{"formula": "In1 Pd7", "sg": "I4/mmm, #139", "case": "-3% uniaxial strain along [001]", "xc": "MACE-MPA-0 (machine-learned potential)", "total energy per atom referenced to zero strain [meV per atom]": 2.321, "stress along the uniaxial loading direction (positive for tension) [GPa]": -1.415}
{"formula": "Co7 Ti1", "sg": "P-6m2, #187", "xc": "EAM (force field)", "remark": "without LO-TO splitting", "top zone-centre optical mode [cm^-1]": 352}
{"formula": "Hg2 Te3 Zn1", "sg": "I4/mmm, #139", "xc": "MACE-MPA-0 (machine-learned potential)", "elastic modulus C44 [GPa]": 12.69, "Poisson's ratio (Voigt–Reuss–Hill average)": 0.345, "longitudinal sound velocity vl (polycrystalline) [km/s]": 2.703, "aggregate shear-wave velocity VS [km/s]": 1.316, "ΘD (elastic) [K]": 145.0}
{"formula": "Mo1 Rb4 S4", "sg": "P-43m, #215", "case": "+2.4% shear strain between [110] and [001]", "xc": "rSCAN", "calculated energy gap [eV]": 0.80}
{"formula": "MgSiO3", "sg": "P21/c", "case": "+3% biaxial strain in the (100) plane, other dimensions held", "xc": "DD-PBE0", "calculated energy gap [eV]": 8.38, "measured": "unstrained MgSiO3 (enstatite, Pbca): band gap = 8.8 eV (300 K, normal-incidence specular reflectance)"}
{"formula": "4H-Ag", "sg": "P63/mmc", "case": "-2% uniaxial strain along [11-20]", "xc": "MACE-MPA-0 (machine-learned potential)", "volume [A^3/atom]": 17.9, "measured": "unstrained Ag (P63/mmc): volume = 18.04 Å³/atom (diffraction)"}
{"formula": "Ag1 Ba1 Ga1 Mg1", "sg": "R3m, #160", "case": "+1.2% uniaxial strain along [0001]", "xc": "N12", "remark": "doubtful", "total energy per atom referenced to zero strain [meV per atom]": 0.484}
{"formula": "Ca1 O6 Ta2", "sg": "P4/mmm, #123", "xc": "HSE", "ΔEf [eV per atom]": -3.11}
{"formula": "Ni3 Ta1", "sg": "Pmmn, #59", "case": "-1% uniaxial strain along [100]", "xc": "GGA-PBEsol", "volume [A^3/atom]": 11.8, "measured": "unstrained Ni3 Ta1 (Pmmn): volume = 12.34 Å³/atom (diffraction)"}
{"formula": "In1 O1 P1 Zn1", "sg": "Pmc2_1, #26", "case": "-2.25% uniaxial strain along [100]", "xc": "r²SCAN", "calculated energy gap [eV]": 0.00}
{"formula": "Co1 Fe5 Mn2", "sg": "P4mm, #99", "xc": "rev-vdW-DF2", "DOS within ~0.2 eV of EF [states/eV per atom]": 0.947, "spin polarisation of the electronic states near the Fermi level [%]": 45.00, "largest single-site spin moment (m_max) [μ_B]": 2.504}
{"formula": "Hf2MoSiC4", "sg": "P3m1", "case": "P3m1 order with 30% unlike pairs", "xc": "GGA-PBEsol", "DOS within ~0.4 eV of EF [states/eV per atom]": 0.346, "relative energy taking the P3m1 atomic ordering with 40% unlike-species pairs as zero [meV per atom]": 7.909}
{"formula": "Al1 Cu5 Mn1", "sg": "P4/mmm, #123", "xc": "r²SCAN", "remark": "not the ground state", "magnetization M [μB/atom]": 0.00}
{"formula": "C1 N1 V1 Zr1", "sg": "R3m, #160", "case": "+0.5% uniaxial strain along [0001]", "xc": "r²SCAN", "average transverse strain [%]": -0.119}
{"formula": "Ga2 Mg1 O4", "sg": "Cmce, #64", "xc": "HSE", "volume [A^3/atom]": 10.9}
{"formula": "2H-VTe2", "xc": "r2SCAN+D3(BJ)", "theoretical density [g/cm3]": 6.539, "mean nearest-neighbour distance [Å]": 2.705, "a [Å]": 3.602, "lattice constant c [Å]": 13.84, "average distance from the V site to its 6 nearest neighbors [Å]": 2.705}
{"formula": "Pt5PdS12", "sg": "C2/m", "case": "+1.6% uniaxial strain along [100], other dimensions held", "xc": "HSE06+D3(BJ)", "calculated Eg (direct) [eV]": 1.353, "hole eff. mass (directional harmonic avg.) [m_0]": 1.295}
{"formula": "Al2 Co1 Nb1", "sg": "I4/mmm, #139", "case": "spins ferromagnetic", "xc": "GGA-PBEsol", "a [Å]": 3.807, "lattice constant c [Å]": 7.885, "theoretical density [g/cm3]": 5.982, "mean nearest-neighbour distance [Å]": 2.692}
{"formula": "Ca1 Fe2 O4 Sr1", "sg": "I4/mmm, #139", "xc": "AM05", "magnetization M [μB/atom]": 0.80}
{"formula": "Ir3Ni", "sg": "P4/mmm", "xc": "LDA+SOC", "calculated energy gap [eV]": 0.00}
{"formula": "Cu2 Mg1 N1 Zn1", "sg": "P4/mmm, #123", "xc": "r²SCAN", "ΔEf [eV per atom]": 0.30}
{"formula": "Co1 In2 O6 Ti1", "sg": "R3, #146", "case": "+0.75% biaxial strain in the (0001) plane", "xc": "PET-OMat-S (machine-learned potential)", "total energy per atom referenced to zero strain [meV per atom]": 1.385, "⟨σ∥⟩ (tension positive) [GPa]": 2.373}
{"formula": "Ru1 Sn5 U1", "sg": "P4/mmm, #123", "xc": "MACE-MPA-0 (machine-learned potential)", "ΔEf [eV per atom]": -0.13}
{"formula": "CsMg4SbBi2", "sg": "P4/mmm", "xc": "CAM-B3LYP", "volume [A^3/atom]": 33.5}